Simulation summary

* tetragonal CsO$_2$, (001) plane strained biaxially by -2%: DFT-LDA density of states N(E) averaged over approximately E$_F$ ± 0.2 eV 2.069 states/eV per atom, average electron speed at the Fermi level 1.127 10⁵ m/s, energy relative to the unstrained structure 4.537 meV atom⁻¹, mean in-plane stress σ$_∥$ (positive = tensile) -1.888 GPa
* LiAg$_3$Cl$_4$ (lithium silver chloride) [C2/m, No. 12]: DFT (PBE) effective mass of electrons 0.31 mₑ
* Cs3ClBr2 [P-6m2]: DFT (r2SCAN) calculated bandgap 4.98 eV
* LaCoO$_3$ (lanthanum cobalt oxide) [Imma, No. 74], (010) plane strained biaxially by -4.5%: DFT (r2SCAN) density of states N(E) averaged over approximately E$_F$ ± 0.2 eV 0.201 states/eV per atom, spin polarisation near the Fermi level -3.54 %, maximum atom-resolved spin moment 1.425 μ_B
* Nb8AsP7 [C2], -0.75% biaxial strain in the (001) plane: DFT (PBE) volume 16.0 Å³ per atom
* Be$_4$SeTe$_3$ [P$\bar{4}$m2, No. 115]: rSCAN effective mass of electrons 0.36 mₑ
* NbSi$_2$C$_3$ [I$\bar{4}$m2, No. 119], ε_[001] = -1%, uniaxial: PET-OMat-S (machine-learned potential) energy relative to the unstrained structure 0.815 meV atom⁻¹, uniaxial stress (tension positive) -2.247 GPa
* intermetallic CoFePtNi$_9$ [P4mm, No. 99]: MACE-MPA-0 (machine-learned potential) Voigt–Reuss–Hill shear modulus 100.1 GPa, Hill-averaged Young's modulus 260.2 GPa, stiffness matrix element C11 301.1 GPa, stiffness matrix element C12 173.5 GPa, stiffness matrix element C13 172.5 GPa, stiffness matrix element C33 310.5 GPa
* Fe3Se4 [C2/m], spins ferromagnetic: WC total magnetic moment per atom 0.41 μ_B/atom [expt.: Fe3Se4 (C2/m): saturation moment per atom = 0.1671 μB (powder, experimental value quoted from Tewari 2020)]
* Ni$_3$FeSi$_4$ (nickel iron silicide) [R3, No. 146]: MACE-MPA-0 (machine-learned potential) softest optical mode frequency at q = 0 (negative if unstable) 142.9 cm-1
* Sn [P6$_3$/mmc, No. 194], (11$\bar{2}$0) plane strained biaxially by +0.8%: DFT (PBEsol) volume 35.3 Å³ per atom [expt.: unstrained Sn (I41/amd): volume = 27.06 Å³/atom (298 K, diffraction)]
* RuCoNi$_2$Si$_8$ (ruthenium cobalt nickel silicide) [P4mm, No. 99]: MACE-MPA-0 (machine-learned potential) volume 13.7 Å³ per atom